{"formula": "TaIr7", "sg": "Fm-3m", "xc": "r2SCAN meta-GGA", "average volume per atom [Å3/atom]": 14.5}
{"formula": "Sn12Ge11TeO48", "sg": "P2/m", "xc": "B3LYP", "average volume per atom [Å3/atom]": 11.1}
{"formula": "UWC2", "sg": "Pnma", "xc": "r2SCAN meta-GGA", "average volume per atom [Å3/atom]": 12.7}
{"formula": "ThFe4P2", "sg": "P42/mnm", "xc": "r2SCAN meta-GGA", "average volume per atom [Å3/atom]": 14.5}
{"formula": "LaZr2N4", "sg": "Fd-3m", "xc": "r2SCAN meta-GGA", "average volume per atom [Å3/atom]": 15.3}
{"formula": "SmNi3Ge3", "sg": "I4/mmm", "xc": "r2SCAN meta-GGA", "average volume per atom [Å3/atom]": 15.1, "experiment": "volume = 14.84 Å³/atom (diffraction)"}
{"formula": "Fe5Ni4", "sg": "I4/mmm", "xc": "r2SCAN meta-GGA", "average volume per atom [Å3/atom]": 11.3}
{"formula": "Ga2Si2O7", "sg": "P21/c", "xc": "r2SCAN meta-GGA", "average volume per atom [Å3/atom]": 10.9}
{"formula": "Si5C5H2", "sg": "P3m1", "xc": "r2SCAN+rVV10", "average volume per atom [Å3/atom]": 10.2}
{"formula": "SrLaMgFeO6", "sg": "P21/m", "xc": "r2SCAN+rVV10", "average volume per atom [Å3/atom]": 11.3}
{"formula": "CaNi2In2", "sg": "C2/m", "xc": "r2SCAN meta-GGA", "average volume per atom [Å3/atom]": 20.1}
{"formula": "Rb2FeSi3O9", "sg": "P-1", "xc": "r2SCAN+U", "average volume per atom [Å3/atom]": 13.5}